Computed values

vdW-DF3-opt1 gives rhombohedral Ta₂MoN₃ (space group R32) (+2% uniaxial strain along [0001]) a V/N of 10.6 A^3/atom. optB88-vdW gives orthorhombic SrGaSi (space group Pmmm) a V/N of 24.2 A^3/atom. DFT (r2SCAN) predicts that TiTaNbRu3 (space group P3m1) has a V/N of 15.3 A^3/atom. MACE-MPA-0 (machine-learned potential) predicts that rhombohedral In₅P₂AsBi₂ (space group R3m) has a V/N of 31.9 A^3/atom. hybrid DFT (HSE06) gives tetragonal HfV₂In₄ (space group I4/mmm) a V/N of 19.1 A^3/atom. DFT-LDA predicts that K2Na2HfTe4 (space group C222) has a V/N of 37.2 A^3/atom. DFT-LDA gives rhombohedral Sc₂SbAsO₆ (space group R3m) (+0.8% biaxial strain in the (10-10) plane) a V/N of 14.0 A^3/atom. DFT (r2SCAN) gives TiZrCu (space group I4mm) a V/N of 17.2 A^3/atom. PET-OMAD-S (machine-learned potential) gives orthorhombic CsAu (cesium auride) (space group Cmcm) a V/N of 37.9 A^3/atom. As measured, CsAu (Pm-3m) has a volume of 38.60 Å³/atom (293 K, diffraction). DFT (PBEsol) predicts that cubic LuNi₄Au (space group F-43m) has a V/N of 13.2 A^3/atom. DFT-LDA gives Rb2Ca2SbBi (space group P4mm) (-3% uniaxial strain along [100]) a V/N of 37.9 A^3/atom. DFT-LDA predicts that α-quartz silica (space group P3₂21) (at 1.5 GPa) has a V/N of 11.7 A^3/atom. As measured, SiO2 (P3221) at ambient pressure has a volume of 12.57 Å³/atom (diffraction).